formula  symmetry  case  theory  remark  result  experiment
MgCdSeS  Pc  -  DFT (PBEsol)  -  isotropic aggregate VP 4.049 km/s; S-wave velocity of the polycrystalline material 1.948 km/s; θD from elastic constants 224.8 K  -
CsRbTeF6  P3  +1% biaxial strain in the (0001) plane  SevenNet-l3i5 (machine-learned potential)  -  volume per atom 20 Å^3/atom  -
Sn₅GeSiC  No. 6  -  HSE06 hybrid DFT  doubtful: it includes the strain energy of another functional's geometry  enthalpy of formation 0.4 eV/atom  -
Zn₇SeTe₆  No. 160  -  r²SCANh  -  calculated lowest direct band-gap energy E_dir 1.765 eV  -
Sn₃HgPb₂Se₆  No. 12  -2% uniaxial strain along [010]  r2SCAN meta-GGA  doubtful: the gap is so narrow that the bands may be crossed or inverted  calculated lowest direct band-gap energy E_dir 0.576 eV  -
MgSe  No. 160  -  HSE06 hybrid DFT  -  calculated lowest direct band-gap energy E_dir 3.630 eV  MgSe (zinc blende, F-43m): band gap 4.05 eV (300 K)
Zn₃CdMg₂S₆  No. 156  -  MACE-MPA-0 (machine-learned potential)  without LO-TO splitting  highest-frequency Γ mode without LO–TO splitting 323 cm-1  -
RuScSr₂O₆  No. 225  on the lattice of Ba2ScRuO6  r2SCAN meta-GGA  without LO-TO splitting  highest-frequency Γ mode without LO–TO splitting 763 cm-1  -
Cu2HgSnS4  I-42m  +1% uniaxial strain along [110]  vdW-DF  -  volume per atom 24 Å^3/atom  -
SnKSb  No. 160  -  mBEEF  -  volume per atom 37 Å^3/atom  SnKSb (P63mc): volume 35.89 Å³/atom (diffraction)
AlInSrGe₂  No. 156  -  PET-OMAD-S (machine-learned potential)  -  C44 19.93 GPa; Poisson's ratio from the Hill-averaged bulk and shear moduli 0.284; isotropic aggregate VP 4.051 km/s; S-wave velocity of the polycrystalline material 2.224 km/s; θD from elastic constants 254.4 K  -
CaP  No. 189  -  r2SCAN meta-GGA  without LO-TO splitting  highest-frequency Γ mode without LO–TO splitting 438 cm-1  -